How well do first-principles methods describe Sr-åkermanite (Sr2MgSi2O7)?

### Lattice constant c
| source | value | notes |
|---|---|---|
| r2SCAN | 5.163 Å | calculated |
| r²SCAN+D3 | 5.141 Å | calculated |
| r²SCANh | 5.156 Å | calculated |
| r²SCAN+D4 | 5.148 Å | calculated |
| HSE06 | 5.177 Å | calculated |
| optB88-vdW | 5.182 Å | calculated |
| rVV10 | 5.204 Å | calculated |
| vdW-DF2 | 5.276 Å | calculated |
| vdW-DF3-opt2 | 5.163 Å | calculated |
| LDA | 5.071 Å | calculated |
| revPBE | 5.277 Å | calculated |
| PBEsol | 5.143 Å | calculated |
| PBE | 5.218 Å | calculated |
| PBE0 | 5.172 Å | calculated |
| lab | 5.164 Å | 295 K, powder XRD |

### Band gap
| source | value | notes |
|---|---|---|
| G₀W₀@PBE, on the r²SCAN structure | 7.42 eV | calculated |
| HSE06 | 6.32 eV | calculated |
| MS2 | 4.90 eV | calculated |
| CAM-B3LYP, on the r²SCAN structure | 9.50 eV | calculated |
| mBJ, on the r²SCAN structure | 7.14 eV | calculated |
| mBJ | 7.05 eV | calculated |
| LDA | 4.44 eV | calculated |
| PBEsol | 4.51 eV | calculated |
| HSE06 with spin-orbit coupling, on the r²SCAN structure | 6.32 eV | calculated |
| r²SCAN+D4 | 5.30 eV | calculated |
| r2SCAN | 5.26 eV | calculated |
| PBE0, on the r²SCAN structure | 7.06 eV | calculated |
| PBE | 4.52 eV | calculated |
| r²SCANh | 6.14 eV | calculated |
| lab | 7.29 eV | optical gap, powder, 10 K, host exciton peak in synchrotron VUV excitation spectrum |
| lab | 7.0 eV | optical gap, roughly, between 10 K and room temperature, from the excitation spectra of Eu²⁺ |